First-principles data

Within HSE06 hybrid DFT, Ag4PdSr (P-6m2) (under biaxial strain of -3% in the (10-10) plane) is found to have a calculated energy gap of 0.00 eV. CoMn3 (P63/mmc) was studied in DFT (PBEsol), where its enthalpy of formation equals -0.10 eV atom⁻¹. Within mBEEF, Pd4S (tetrapalladium sulfide) (P-421c) (+1.2% [100] uniaxial strain) is found to have a calculated energy gap of 0.00 eV. Ca2F2Te (Fmmm) was studied in mTASK, where its calculated energy gap equals 3.15 eV. Al2Fe3Sn (P-3m1) was studied in HSE06 hybrid DFT, where its net magnetic moment μ equals 1.16 μB/atom. Mg3PbSe4 (Pmmm) was studied in DFT (PBEsol), where its bulk modulus equals 61 GPa. Within DFT (PBEsol), Ca2Ta2O7 (Fd-3m) (-1.5% uniaxial strain along [111]) is found to have a strain-induced change in total energy of 2.463 meV/atom and a σ (uniaxial, tension positive) of -4.100 GPa. Cd6SeTe5 (P-4m2) was studied in optB86b-vdW, where its me* equals 0.05 mₑ. AgGeRhS4 (Imma) (in the unit cell of AgRhSnS4) was studied in HSE06 hybrid DFT, where its calculated lowest direct band-gap energy E_dir equals 1.427 eV. Ir6RuV (P4/mmm) was studied in OFR2, where its density of electronic states g(E) within roughly 0.2 eV on either side of the Fermi level equals 0.866 states/eV per atom. AgNi4Zr (F-43m) (under biaxial strain of -1.2% in the (001) plane) was studied in r2SCAN+SOC, where its volume per atom equals 12.8 Å³ per atom. Within r2SCAN meta-GGA, MgLuScIn (F-43m) is found to have a λe-ph of 0.191 and an electron mean free path at 300 K of 8.265 nm. AgC2K (P4/mmm) (under biaxial strain of -2.25% in the (110) plane) was studied in HISS (remark: without LO-TO splitting), where its top zone-centre optical mode equals 2175 cm⁻¹. Experiment gives unstrained AgC2K (P4/mmm) a highest zone-centre phonon of 1963 cm⁻¹ (Raman). Within BEEF-vdW, BaBiCaF (P4/nmm) is found to have a volume per atom of 32.1 Å³ per atom. CaNZn (P42/mmc) was studied in optB86b-vdW, where its enthalpy of formation equals -0.51 eV atom⁻¹. C2Sc2Y (P-3m1) was studied in optPBE-vdW, where its density of electronic states g(E) within roughly 0.4 eV on either side of the Fermi level equals 0.505 states/eV per atom. At2Br (C2) was studied in DFT-LDA, where its enthalpy of formation equals -0.37 eV atom⁻¹. Mg2OS3Sn (Cm) ([001], [010] shear strain component = +3.6%) was studied in DD-r2SCANH, where its calculated lowest direct band-gap energy E_dir equals 1.976 eV. Within r2SCAN+SOC, AuIn2Pd3 (Amm2) is found to have a volume per atom of 17.0 Å³ per atom. Al3GeNi4 (Im-3m) was studied in DFT (PBEsol), where its bulk modulus equals 176 GPa. SiTiZr (Fmmm) was studied in DFT (PBEsol), where its longitudinal sound velocity vl (polycrystalline) equals 6.933 km/s, its shear sound speed (polycrystalline) equals 4.178 km/s and its Debye temperature ΘD from the average sound velocity equals 535.6 K. Within r2SCAN meta-GGA, BrCuGa2S3 (Cm) is found to have an enthalpy of formation of -0.81 eV atom⁻¹. Within HSE06 hybrid DFT, Z-phase CrNTa (under biaxial strain of -0.5% in the (100) plane) is found to have a calculated energy gap of 0.00 eV. Within HSE06 hybrid DFT, AgF2Rb (R-3m) is found to have a calculated energy gap of 4.21 eV. Within DFT (PBEsol), ZnSnP2 (zinc tin phosphide) (R3m) (in the unit cell of ZnSnAs2) is found to have a lowest optical phonon frequency at Γ (imaginary shown as negative) of 65.22 cm⁻¹. Within HSE06 hybrid DFT, Fe2Ga2S5 (P-3m1) (remark: not the ground state) is found to have a net magnetic moment μ of 0.89 μB/atom. Within B3PW91, NaGeAs (P63mc) is found to have a calculated energy gap of 1.15 eV. Within HSE06 hybrid DFT, Ag2Al4CuIr (P3m1) is found to have a lowest optical phonon frequency at Γ (imaginary shown as negative) of 38.93 cm⁻¹. ZnTe (F-43m) (-0.5% biaxial strain in the (001) plane) was studied in DFT (PBEsol), where its average lattice thermal conductivity at 300 K equals 22.43 W/(m·K), its lattice contribution to the thermal conductivity normal to the c axis at 300 K equals 22.33 W/(m·K), its lattice thermal conductivity parallel to c (300 K) equals 22.63 W/(m·K) and its Tr(κL)/3 at 300 K with zero isotopic mass variance equals 23.67 W/(m·K). When unstrained ZnTe (F-43m) is measured, the thermal conductivity is 0.18 W/(cm K), or 18 W/(m K) (300 K, lattice part). When unstrained ZnTe (cubic, F-43m) is measured, the thermal conductivity is 0.18 W/(cm K) (300 K). GaTaO4 (gallium tantalate) (Cmmm) was studied in DFT (PBEsol), where its reciprocal of the direction-averaged inverse hole effective mass equals 1.749 mₑ, its G_Hill equals 100.7 GPa, its VRH Young's modulus equals 259.8 GPa, its Poisson's ratio from the Hill-averaged bulk and shear moduli equals 0.290 and its longitudinal sound velocity vl (polycrystalline) equals 6.540 km/s. AuH5Rb2 (I4mm) was studied in HISS+SOC, where its lowest optical phonon frequency at Γ (imaginary shown as negative) equals 62.58 cm⁻¹. Within r2SCAN meta-GGA, Ba3CdSb4Zn (Cm) is found to have a calculated energy gap of 0.00 eV.